DFT results

According to rVV10, YGa in Cmcm has a net magnetization of 0.00 μB per atom.

According to PBE, MnP-type CoP has a net magnetization of 0.00 μB per atom.

At the revTPSS level, UAl3 in Pm-3m (remark: in its own antiferromagnetic order) shows a net magnetization of 0.00 μB per atom.

According to LDA, TlAgSe2 in P-31m (remark: it relaxed far from the starting structure) has a net magnetization of 0.00 μB per atom.

At the RPBE level, rock-salt YbP shows a net magnetization of 0.00 μB per atom.

At the r2SCAN+D3 level, bcc V shows a net magnetization of 0.00 μB per atom.

According to HSE06+D3, hexagonal MnPtGa in P6_3/mmc has a net magnetization of 1.42 μB per atom. Measurements on it find a saturation moment per atom of 0.8767 μB (Ni2In type, powder, 4 K, VSM magnetometry).

At the vdW-DF-cx level, Cr7C3 in Pnma shows a net magnetization of 0.00 μB per atom.

According to rev-vdW-DF2, monazite EuPO4 has a net magnetization of 1.00 μB per atom.

At the vdW-DF-cx level, LiTi2O4 spinel shows a net magnetization of 0.00 μB per atom.

At the vdW-DF2 level, body-centered cubic Ta shows a net magnetization of 0.00 μB per atom.

According to HSE06+D3, UO in Fm-3m has a net magnetization of 1.08 μB per atom.